First-principles data

At the HSE level, copper substituting for zinc (next to 4 Se) in ordered ZnS0.25Se0.75 in P-4m2 (1 in 16) shows a calculated largest E_g near the Fermi energy of 1.986 eV and a calculated HOMO-LUMO energy gap ΔE_HL of 0.000 eV. At the GW (G₀W₀@HSE06) level, the neutral oxygen self-interstitial in CdGa4O7 in C2/c (24-atom cell) shows a calculated largest E_g near the Fermi energy of 4.647 eV and a calculated HOMO-LUMO energy gap ΔE_HL of 4.647 eV. At the DD-r2SCANH level, Na2TiF6 (sodium hexafluorotitanate) in P-31m shows a calculated largest E_g near the Fermi energy of 10.93 eV and a calculated HOMO-LUMO energy gap ΔE_HL of 10.93 eV. As measured, undoped SrTa2O6 (orthorhombic, Pnma) has a band gap of 4.4 eV. According to HISS, silver substituting for strontium in alpha-strontium metatantalate (1 in 4) has a calculated largest E_g near the Fermi energy of 2.578 eV, a calculated HOMO-LUMO energy gap ΔE_HL of 2.172 eV, a cell spin magnetic moment of 1 μ_B and a largest single-site spin moment (m_max) of 0.572 μ_B. Measurements on undoped ZnGeAs2 (chalcopyrite, I-42d) find a band gap of 1.15 eV (at Γ). According to GGA-PBEsol, tungsten substituting for germanium in chalcopyrite zinc germanium arsenide (1 in 10) (remark: doubtful) has a calculated largest E_g near the Fermi energy of 0.215 eV. According to PBE0, Au2ZnAt4 in P-42m has a calculated largest E_g near the Fermi energy of 1.724 eV and a calculated HOMO-LUMO energy gap ΔE_HL of 1.724 eV. At the LC-ωPBE level, a neutral zinc vacancy defect in K2ZnPo2 in Ibam (30-atom cell) (remark: doubtful) shows a calculated largest E_g near the Fermi energy of 5.215 eV. At the LDA level, Ga4Al3N7 in Cm shows a calculated largest E_g near the Fermi energy of 2.696 eV and a calculated HOMO-LUMO energy gap ΔE_HL of 2.696 eV. According to HSE, lead substituting for gallium (site 1 of 6) in Ga6PAs4Sb in Cm (1 in 18) has a calculated largest E_g near the Fermi energy of 0.575 eV and a calculated HOMO-LUMO energy gap ΔE_HL of 0.000 eV. According to HSE, a neutral fluorine interstitial defect in Mg2Zn2S3Te in P3m1 (32-atom cell) (remark: doubtful) has a calculated largest E_g near the Fermi energy of 1.029 eV, a cell spin magnetic moment of 0.000 μ_B and a largest single-site spin moment (m_max) of 0.000 μ_B. At the HSE level, BiAlB2O6 in C2 shows a calculated largest E_g near the Fermi energy of 5.638 eV and a calculated HOMO-LUMO energy gap ΔE_HL of 5.638 eV. At the GGA-PBEsol level, tin substituting for gallium (site 2 of 7) in InGa7P5As3 in Pm (1 in 28) shows a calculated largest E_g near the Fermi energy of 0.754 eV and a calculated HOMO-LUMO energy gap ΔE_HL of 0.000 eV. According to HSE, Ga8As5SeSb2 in P1 (close pair) has a calculated largest E_g near the Fermi energy of 0.548 eV and a calculated HOMO-LUMO energy gap ΔE_HL of 0.000 eV. According to TASK, CdHg2Zn3Se6 in Pmm2 has a calculated largest E_g near the Fermi energy of 1.305 eV and a calculated HOMO-LUMO energy gap ΔE_HL of 1.305 eV. Experiment gives undoped CuCNS (P63mc) a band gap of 3.6 eV. According to r²SCAN, rhodium substituting for copper in CuCNS in P63mc (12.5% Rh) (remark: doubtful: a missing or small moment may come from starting with too little spin, or none) has a calculated largest E_g near the Fermi energy of 1.565 eV and a calculated HOMO-LUMO energy gap ΔE_HL of 0.000 eV. According to HSE, a nanosheet of In6TeS2Se3 has a calculated largest E_g near the Fermi energy of 2.269 eV and a calculated HOMO-LUMO energy gap ΔE_HL of 2.269 eV. Experimentally, undoped Cu2ZnGeS4 (I-4) has a band gap of 2.11 eV (10 K, optical transmission). At the GGA-PBEsol level, silicon substituting for germanium in kesterite copper zinc germanium sulfide (1 in 4) shows a calculated largest E_g near the Fermi energy of 0.817 eV and a calculated HOMO-LUMO energy gap ΔE_HL of 0.817 eV. According to N12, titanium substituting for lanthanum in LaCu3S3 in R-3 (1 in 4) (remark: doubtful) has a calculated largest E_g near the Fermi energy of 0.501 eV. At the r2SCAN+rVV10+SOC level, lead substituting for germanium in SrGeP2O8 in C2/m (1 in 4) shows a calculated largest E_g near the Fermi energy of 3.229 eV and a calculated HOMO-LUMO energy gap ΔE_HL of 3.229 eV. In experiments on ZnTe (P63mc), the band gap is 2.3 eV (nanostructure, micro-photoluminescence of single nanowires at room temperature). According to HSE, wurtzite ZnTe in P63mc has a calculated largest E_g near the Fermi energy of 2.264 eV and a calculated HOMO-LUMO energy gap ΔE_HL of 2.264 eV. According to r²SCAN, antimony substituting for tellurium in Ga2Se2Te in I41md (1 in 6) has a calculated largest E_g near the Fermi energy of 0.819 eV and a calculated HOMO-LUMO energy gap ΔE_HL of 0.819 eV. At the HSE level, a neutral nitrogen vacancy defect (site 2 of 3) in ScAl5N6 in P-4m2 (48-atom cell) shows a calculated largest E_g near the Fermi energy of 2.511 eV and a calculated HOMO-LUMO energy gap ΔE_HL of 0.000 eV. At the HISS level, BaLa2O4 in Fd-3m shows a calculated largest E_g near the Fermi energy of 5.542 eV and a calculated HOMO-LUMO energy gap ΔE_HL of 5.542 eV. At the TM level, K3Na3Pt3SbTe5 in Cm (middle pair) (remark: doubtful) shows a calculated largest E_g near the Fermi energy of 0.480 eV. At the ωB97X level, a neutral calcium vacancy defect in Ca2LaAgF8 in I4/mmm (24-atom cell) (remark: doubtful) shows a calculated largest E_g near the Fermi energy of 8.175 eV. According to DD-r2SCANH, Mg2ScNbO6 in R3 has a calculated largest E_g near the Fermi energy of 6.507 eV and a calculated HOMO-LUMO energy gap ΔE_HL of 6.507 eV. According to HSE, aluminum substituting for mercury in Cd2HgZnTe4 in R3m (1 in 4) has a calculated largest E_g near the Fermi energy of 1.077 eV and a calculated HOMO-LUMO energy gap ΔE_HL of 0.000 eV. At the DSH level, HfZrSSe3 in P2/m shows a calculated largest E_g near the Fermi energy of 1.104 eV and a calculated HOMO-LUMO energy gap ΔE_HL of 1.104 eV. At the rev-vdW-DF2 level, BaSrAl4O8 in P-31m shows a calculated largest E_g near the Fermi energy of 4.526 eV and a calculated HOMO-LUMO energy gap ΔE_HL of 4.526 eV. As measured, undoped MoO3 (orthorhombic alpha-MoO3, Pnma) has a band gap of 3.2 eV. According to HSE, zinc substituting for molybdenum in molybdenum trioxide-II in P21/m (25% Zn) (remark: doubtful) has a calculated largest E_g near the Fermi energy of 1.460 eV. In experiments on LiNbO3 (R3c), the optical gap is 3.81 eV (optical absorption). At the r2SCAN+D3(BJ)-ATM level, trigonal lithium niobate shows a calculated largest E_g near the Fermi energy of 4.025 eV and a calculated HOMO-LUMO energy gap ΔE_HL of 4.025 eV. At the HSE level, Mg2GeSiN4 in Pmn21 shows a calculated largest E_g near the Fermi energy of 4.000 eV and a calculated HOMO-LUMO energy gap ΔE_HL of 4.000 eV.